DFT results

Crystal, Space group, Case, observed, Theory, Result
Y₅Ni₂Bi, I4/mcm, -, -, r2SCAN, volume 25.0 Å³/atom
H|Ge1Si1|H at +1% strain with 6×10¹² holes per cm², -, -, -, "LDA (charged gate)", Stark shift of the gap 9 meV; gate voltage -0.754 V; capacitance-equivalent thickness 1.74 nm
TlGaSi₃As₄, C2/m, -, -, r2SCAN+rVV10, formation energy -0.13 eV/atom
LS2 (Li₂Si₂O₅), Ccc2, -, "volume = 11.23 Å³/atom (293 K, diffraction)", r2SCAN+rVV10, volume 11.2 Å³/atom
La₂N, R3̄m, -, -, r2SCAN, formation energy -1.01 eV/atom
WFeP (210), Pnma, -, -, r2SCAN, surface energy 2.01 J/m2
NaMg₅O₅F, P4/mmm, -, -, r2SCAN, energy above competing phases 58 meV/atom
Ru₂TlP₂, I4/mmm, -, -, "a learned potential, which relaxed it where DFT didn't", "volume, as a learned potential alone relaxes it 19.34 Å³ per atom; formation energy, as a learned potential alone relaxes it -0.270 eV per atom; energy above rivals, as a learned potential alone relaxes it 211 meV per atom"
Ba₂Pd₂Sn (110), C2/c, -, -, r2SCAN, surface energy 0.57 J/m2
Ca3Si4, Immm, (010) surface, -, r2SCAN, work function 1.78 eV
Ra₃SbN, Pm3̄m, -, -, r2SCAN+rVV10, volume 36.2 Å³/atom
protactinium(V) oxide (Pa₂O₅), R3̄m, -, "Pa2O5 (cubic fluorite-related, Fm-3m): density = 11.14 g/cm³", PBE, density 9.34 g/cm³; energy above competing phases -143 meV/atom; cohesive energy 7.79 eV/atom
mazorite (tribarium phosphate), -, -, density = 5.25 g/cm³, r2SCAN, density 5.22 g/cm³; energy above competing phases -144 meV/atom; cohesive energy 5.89 eV/atom
Rb₂YbI₂Cl₂ (112), I4/mmm, -, -, r2SCAN+rVV10, surface energy 0.44 J/m2
MoAs2, C2/m, -, MoAs2 (C2): volume = 16.77 Å³/atom (diffraction), r2SCAN, volume 17.0 Å³/atom
CdGa₂Se₂S₂, R3̄m, -, -, HSE06+D3, formation energy -0.73 eV/atom